GdK₃F₆ (P2₁/c, monoclinic)
functional: r²SCANh
calculated E_g^dir: 7.77 eV

Ga₄Pb₄GeS₁₂ (P4̄2₁c, tetragonal), on the r2SCAN structure
functional: DD-RSH-CAM with spin-orbit coupling
calculated E_g^dir: 3.23 eV
measured: band gap 2.28 eV (optical absorption edge)

K2S (Fm-3m)
functional: DFT (PBE)
ΔE_f: -1.08 eV per atom
measured: formation enthalpy -376.56 kJ/mol, or -1.3009 eV/atom (single crystal, 298 K)

blue bronze Mo₁₀K₃O₃₀
functional: MS2
volume per atom: 14.3 Å^3/atom
measured: volume 14.08 Å³/atom (diffraction)

CeOs4P12 (Im-3)
functional: optB86b-vdW
magnetic moment: 0.00 μB/atom

B20 manganese monosilicide
functional: PBE0
calculated electronic band gap: 0.00 eV
measured: band gap 0 eV (a metal, no gap)

skutterudite cobalt triarsenide
functional: r²SCANh
lattice parameter a: 8.172 angstrom
measured: a = 8.206 Å (skutterudite, 298 K)

Pd2TiIn (Fm-3m)
functional: r²SCAN+rVV10
lattice parameter a: 6.376 angstrom
measured: a = 6.365 Å

rock-salt lithium iodide
functional: optB86b-vdW
G_iso: 14.9 GPa
polycrystalline Young's modulus E: 36.5 GPa
Poisson's ratio of a randomly oriented polycrystal: 0.224
single-crystal elastic constant C11: 40.7 GPa
single-crystal elastic constant C12: 12.7 GPa
single-crystal elastic constant C13: 12.7 GPa
measured: shear modulus 10.89 GPa (NaCl structure, polycrystal, 298 K, Voigt-Reuss-Hill average of single-crystal constants, from single-crystal elastic constants), Young's modulus 27.45 GPa (NaCl structure, polycrystal, 298 K, Voigt-Reuss-Hill average of single-crystal constants, from single-crystal elastic constants), Poisson's ratio 0.264 (single crystal, 300 K), C11 28.5 GPa (rock salt, single crystal), C12 14.21 GPa (NaCl structure, single crystal, 298 K, adiabatic, ultrasonic)

CaTa4O11 (P6322), on the r2SCAN structure
functional: r²SCAN with independent particles and HSE06's gap, at long wavelengths
refractive index: 2.08
optical birefringence: 0.0604

cubic perovskite rubidium cobalt fluoride
functional: DFT (PBEsol)
spin moment at the Co site: 2.46 μB
measured: RbCoF3 (phase not stated): ordered moment 3 μB (for Co, 4.2 K)

Ti5Ge3 (P63/mcm)
functional: PBE+D3
lattice parameter a: 7.485 angstrom
lattice parameter c: 5.128 angstrom
measured: a = 7.537, c = 5.223 Å (Mn5Si3 type, X-ray diffraction)

Cs3Bi2Br9 (P-3m1), on the r2SCAN+rVV10 structure
functional: G0W0@HSE06
calculated electronic band gap: 4.24 eV
measured: optical gap 2.6 eV (trigonal layered perovskite derivative, powder, UV-vis diffuse reflectance)

BaHgSe2 (Pmc21)
functional: revTPSS
lattice parameter a: 4.414 angstrom
lattice parameter b: 14.893 angstrom
lattice parameter c: 7.634 angstrom
measured: a = 4.358, b = 14.881, c = 7.59 Å (153 K, diffraction, on the paper's own axes)

monoclinic boron sulfide (P2₁/c, monoclinic)
functional: HSE06 hybrid DFT
calculated electronic band gap: 3.51 eV
measured: B2S3 (phase not stated): band gap 3.7 eV

B1 rubidium iodide
functional: r²SCANh
calculated electronic band gap: 5.00 eV
measured: band gap 6.24 eV (from Wannier series limit, n=1 and 2 lines, optical exciton series)

Fe2P (P-62m)
functional: r²SCAN+D4
volume per atom: 10.9 Å^3/atom
measured: volume 11.46 Å³/atom (diffraction)

α-dysprosium(III) sulfide
functional: DFT (PBEsol)
ΔE_f: -2.15 eV per atom

magnesium tetraboride (Pnma, orthorhombic)
functional: r2SCAN meta-GGA
volume per atom: 8.9 Å^3/atom
measured: volume 9.04 Å³/atom (diffraction)

body-centered cubic barium
functional: vdW-DF2
longitudinal sound speed c_l: 2.15 km s⁻¹
shear-wave speed: 1.21 km s⁻¹
θ_D: 94.7 K
measured: longitudinal speed of sound 2080 m/s (295 K), transverse speed of sound 1.16 km/s (W type (bcc)), Debye temperature 110 K (low temperature)

BiCu3S3 (P212121)
functional: optB88-vdW
calculated electronic band gap: 0.74 eV
measured: optical gap 1.4 eV (direct forbidden Tauc fit, optical absorption)

MnNa₂Ge₂Se₆ (I4/mcm, tetragonal)
functional: rev-vdW-DF2
lattice parameter a: 7.766 angstrom
lattice parameter c: 18.953 angstrom
measured: a = 7.772, c = 19.077 Å (153 K, diffraction)

ZrCuRbSe₃ (Cmcm, orthorhombic)
functional: DFT (PBEsol)
lattice parameter a: 3.860 angstrom
lattice parameter b: 15.178 angstrom
lattice parameter c: 10.075 angstrom
measured: a = 3.895 Å (single crystal, 293 K, single-crystal X-ray diffraction, on the paper's own axes)

CdCl2-type NiI2 (R-3m), on the r2SCAN+U+rVV10 structure
functional: DFT (PBEsol)
remark: on the structure from r²SCAN+U+rVV10, of the electrons alone, at long wavelengths
refractive index: 3.40
optical birefringence: 0.163